First-principles data

[DFT (r2SCAN)] TaPd3 (space group P63/mmc): calculated density = 13.64 g/cm³, energy relative to competing phases = 39 meV/atom, crystal binding energy relative to isolated atoms = 5.51 eV/atom, total DOS at the Fermi energy = 0.50 per eV per atom
[DFT (r2SCAN)] (100)-oriented Ga2BAs3 surface (space group P42/mnm, #136): IP = 5.22 eV
[DFT (r2SCAN)] CaSrBa2Li2Si2N6 (space group C2/c, #15): calculated density = 4.50 g/cm³, energy relative to competing phases = 24 meV/atom, crystal binding energy relative to isolated atoms = 4.61 eV/atom
[r2SCAN+rVV10] Rb3Ta3W13S32 (space group P-6): magnetic moment per atom = 0.00 Bohr magnetons per atom
[hybrid DFT (HSE06)] H4TeO5 (space group C2/c): computed band-gap energy = 4.44 eV
[DFT-PBEsol] Sm2Ni2Si2I (space group P-4m2): Hubbard-I f-to-conduction-band excitation energy = 5.7 eV
[DFT (r2SCAN)] epsilon-SnCu3 (space group Pmmn, #59): shear modulus = 46 GPa, tensile modulus = 122 GPa; vs experimental value: shear modulus 46.7 GPa (ultrasonic pulse-echo), Young's modulus 108.3 GPa (293 K, static compression test)
[PET-MAD, on structures that it relaxed and DFT didn't] (001)-oriented SnIn2Rh2 surface (space group P21/m, #11) (remark: on (001), next to Rh): CH4 dissociation barrier starting from the gas-phase molecule, with energies and relaxed structures from a machine-learned interatomic potential = 1.19 eV, energy barrier for CH4(ads) dissociation from a machine learning force field (MLFF), with structures optimised by the same model = 1.31 eV, MLIP transition-state energy for CH4 dissociation on MLIP-relaxed structures = 1.19 eV, MLIP energy of adjacent coadsorbed CH4 fragments (MLIP-relaxed structures) = 0.85 eV
[r2SCAN+U] CoV2O4 (space group I41/amd): site magnetic moment (max.) = 2.47 μ_B, volume magnetization μ0M = 0.16 T, energy change from FM to the most stable non-FM ordering = -55 meV per magnetic atom; vs experimental value: CoV2O4 (spinel, Fd-3m): saturation moment per atom 0.171 μB (4 K); CoV2O4 (spinel, ferrimagnetic, Fd-3m): ordered moment 3.05 μB (for Co, 5 K, neutron diffraction)
[DFT (r2SCAN)] CsHf5Zr4N10 (space group R-3m): calculated density = 9.89 g/cm³, energy relative to competing phases = 38 meV/atom, crystal binding energy relative to isolated atoms = 6.95 eV/atom, total DOS at the Fermi energy = 0.15 per eV per atom
[r2SCAN+U] ZnV3O8 (space group C2/c): shear modulus = 45 GPa, tensile modulus = 120 GPa
[DFT (r2SCAN)] Y2Si3 (space group Cmcm, #63): shear modulus = 54 GPa, tensile modulus = 135 GPa
[DFT-PBEsol] GaMo2N (space group P63/mmc, #194): magnetic moment per atom = 0.00 Bohr magnetons per atom
[r2SCAN+rVV10] LuYO3 (space group P63/mmc): E_f = -3.84 eV/atom
[DFT (r2SCAN)] RuLaCa2O6 (space group Pc, #7): magnetic moment per atom = 0.00 Bohr magnetons per atom
[r2SCAN with spin-orbit coupling, ΔSCF scaled to measurement] Ta2In5La5Sr4O24 (space group P-1, #2), ion: Bi3+: A-band excitation energy of Bi(III) = 3.27 eV
[DFT (r2SCAN)] Nb2W3Ir (space group P4/mmm): compression modulus = 275 GPa
[HSE06, as a correction to r2SCAN+rVV10] La2Ti3O9 (space group C2/m), (31-1) surface (remark: from the mean of two faces 1.8 eV apart; a learned potential puts a cut that couldn't be used 0.09 J/m² lower; the crystal distorts in a learned potential): IP_HSE06 = 6.35 eV, electron affinity χ of the lowest-energy surface calculated with HSE06 = 2.77 eV
[RPBE] T1-Mo5Si3: RPBE adsorption energy of N = -1.55 eV
[DFT (r2SCAN)] Al4O9B2 (space group Cmc21, #36): shear modulus = 98 GPa, tensile modulus = 246 GPa
[DFT (r2SCAN)] Ta3O6N (space group Cm), (001) surface: γ_surf = 1.00 J/m²
[r2SCAN+rVV10] Mo4Ta8SbSe23 (space group Cm, #8): E_f = -0.83 eV/atom
[r2SCAN+U+rVV10] Ni(BF4)F (space group P-1): compression modulus = 33 GPa
[DFT-PBEsol] CsGe4Nb16Te16 (space group P4/m, #83): shear modulus = 12 GPa, tensile modulus = 30 GPa
[DFT (r2SCAN)] Ni2La (space group P6/mmm, #191): magnetic moment per atom = 0.00 Bohr magnetons per atom
[DFT (r2SCAN)] RbCuTe (space group P63/mmc): E_f = -0.69 eV/atom
[evGW0] nitronium nitrate (N2O5) (space group P63/mmc, #194): computed band-gap energy = 6.13 eV
[DFT (r2SCAN)] Nb8LiO10 (space group Pmm2, #25): computed band-gap energy = 0.00 eV
[r2SCAN+rVV10] V2HgO6 (space group P-1, #2): compression modulus = 47 GPa
[r2SCAN+U] ScLaO3 (space group R-3c, #167): computed minimum direct band gap = 4.62 eV; vs experimental value: ScLaO3 (Pnma): band gap 6.0 eV (onset of optical conductivity)
[DFT (r2SCAN)] (11-20)-oriented SrBaTeS surface (space group R3m, #160): Ead (intact H2, r2SCAN) = -0.14 eV
[DFT (r2SCAN)] Ti3Ac4O12 (space group P63, #173): computed band-gap energy = 3.36 eV